Computed values

| crystal | symmetry | case | observed | functional | remark | result |
|---|---|---|---|---|---|---|
| SnSiO4 | Cmmm | neutral O vacancy (4-fold site), 24-atom cell, from the pure elements | - | DFT (LDA) | doubtful: it includes the strain energy of another functional's geometry | E_f 4.22 eV |
| GaAl₄As₅ (gallium aluminum arsenide) | #82 | - | - | MACE-MPA-0+D3(BJ) (machine-learned potential) | - | Debye temperature derived from elastic moduli 349.3 K |
| CdZn₃O₄ (cadmium zinc oxide) | #156 | Al-for-Zn substitution (AlZn) (site 2 of 3), 8.33% Al | - | DFT (LDA) | - | a 3.239 Å; unit cell dimension c 10.87 Å; ⟨d⟩ from the doped site to its 4 NNs 1.801 Å; per-atom volume change ΔV/V_0 -0.329 % |
| TiSnS₄ (titanium tin sulfide) | #10 | ultrathin sheet, 1 layer | - | r2SCAN+rVV10 | - | conduction band minimum below the vacuum level 6.35 eV |
| Al₂PAs | #160 | Ge-for-As substitution (GeAs), 1 in 7 | - | DFT (LDA) | - | calculated widest band gap in the vicinity of the Fermi level 1.013 eV; calculated electronic gap between occupied and empty levels 0.000 eV |
| Mo₂GeSi₃(010) | #38 | 4.6 Å film | - | PW91 | doubtful: it includes the strain energy of another functional's geometry | E_surf 1.90 J/m^2 |
| Al₃Ga₃As₄Sb₂ | #8 | - | - | DFT-PBE | - | density 4.483 g cm⁻³; ⟨d_NN⟩ 2.518 Å; a 7.231 Å; b lattice parameter 12.52 Å; unit cell dimension c 7.231 Å; lattice angle β of the conventional cell 109.5 degrees |
| ZrSiC₂(101̄0) | #186 | 8.5 Å film | - | PBE0@PBE | - | ionization potential (IP) 3.75 eV |
| beta-molybdenum digermanide | #139 | Bi-for-Ge substitution (BiGe), 1 in 18 | - | DFT-PBE | - | DOS within ~0.4 eV of E_F 0.295 states/eV per atom |
| cubic barium chloride(111) | #225 | 12.5 Å film | - | DFT (r2SCAN) | - | conduction band minimum below the vacuum level 1.34 eV |
| HfZr2CN2 | Cmcm | - | - | DFT-PBE | - | E_f -1.53 eV atom⁻¹ |
| intermetallic CoPd(100) | #12 | 17.4 Å film | - | DFT (r2SCAN) | - | E_vac − E_F 4.81 eV |
| FeNiB₂ (iron nickel boride) | #31 | (010) surface, 10.1 Å film | - | DFT-PBE | doubtful | DOS within ~0.2 eV of E_F 0.643 states/eV per atom |
| AuInTe₂ (gold indium telluride) | #156 | - | - | DFT-PBEsol | - | lowest optical-branch frequency at the BZ center (negative for an imaginary mode) 21.07 1/cm |
| TaNbCN(112̄0) | #160 | 6.3 Å film | - | optB88-vdW | - | calculated bandgap 0.00 eV |
| Sb₃GaSe₄Te₂ | - | ultrathin sheet | - | DFT (r2SCAN) | doubtful | conduction band minimum below the vacuum level 4.55 eV |
| C54-titanium disilicide(001) | - | 12.8 Å film | - | DFT-PBEsol | - | E_surf 2.13 J/m^2 |
| hafnon (hafnium orthosilicate) | - | (110) surface, 7.0 Å film | bulk HfSiO4 (amorphous): band gap 6.0 eV | HSE06@PBE | - | calculated bandgap 6.11 eV |
| Sc2Pt3Si2 | - | (010) film, about 9 Å thick, with Hf for the outermost Sc | - | DFT-PBEsol | - | DOS within ~0.2 eV of E_F 0.398 states/eV per atom |
| SrS2 | I4/mcm | Br substituting for S, 1 in 16 | - | SevenNet-0 (machine-learned potential) | - | energy of substitution -0.24 eV |
| Pt₂GeSi | #6 | Sb-for-Ge substitution (SbGe) (site 3 of 4), 25% Sb | - | DFT (r2SCAN) | - | a 8.483 Å; b lattice parameter 3.654 Å; unit cell dimension c 8.444 Å; ⟨d⟩ from the doped site to its 8 NNs 2.842 Å; per-atom volume change ΔV/V_0 3.715 % |
| delta′-niobium mononitride | - | - | NbN (phase not stated): formation enthalpy -246.7 kJ/mol (298 K) | PET-OMAD-S (machine-learned potential) | - | E_f -1.33 eV atom⁻¹ |
| In2Hf2O7 | C2/m | (010) surface, 9.0 Å film | - | HSE06@PBE | - | conduction band minimum below the vacuum level 3.92 eV |
| Laves phase CsBi2 | Fd-3m | neutral Bi vacancy, 24-atom cell, Cs-rich | - | DFT (r2SCAN) | doubtful | E_f 0.11 eV |
| Mg₂PCl(112̄0) | #187 | 11.2 Å film | - | DFT-PBE | doubtful: it includes the strain energy of another functional's geometry | E_surf 0.25 J/m^2 |
| zinc-blende gadolinium monoxide | - | La-for-Gd substitution (LaGd), 1 in 16 | - | DFT-PBEsol | - | energy of substitution 0.20 eV |
| Si4Ge3Sn | P3m1 | neutral Ge vacancy (site 2 of 3), 32-atom cell | - | GFN1-xTB (tight binding) | - | DOS within ~0.4 eV of E_F 0.269 states/eV per atom |
| tetragonal tungsten disilicide | #139 | - | - | r2SCAN+SOC | - | DOS within ~0.2 eV of E_F 0.069 states/eV per atom |
| zirconium titanate | #47 | - | ZrTiO4 (alloy, Pbcn): band gap 3.65 eV (diffuse reflectance at room temperature) | PW91 | - | calculated bandgap 1.92 eV |
| CdTeMoO₆ | #113 | ultrathin sheet, 1 layer | - | PBE+D3(BJ) | - | cleavage energy E_cl 0.53 J/m^2 |
| RbFe$_{2}$As$_{2}$ (rubidium iron arsenide) | I4/mmm | K incorporated on the Rb sublattice, site fraction 1/5 | - | DFT-PBEsol | - | energy of substitution -0.01 eV |
| CrAlB₃ (chromium aluminum boride) | #8 | - | - | DFT-PBEsol | - | a 7.315 Å; b lattice parameter 2.940 Å; unit cell dimension c 4.749 Å; density 4.131 g cm⁻³; ⟨d_NN⟩ 1.943 Å; lattice angle β of the conventional cell 118.7 degrees |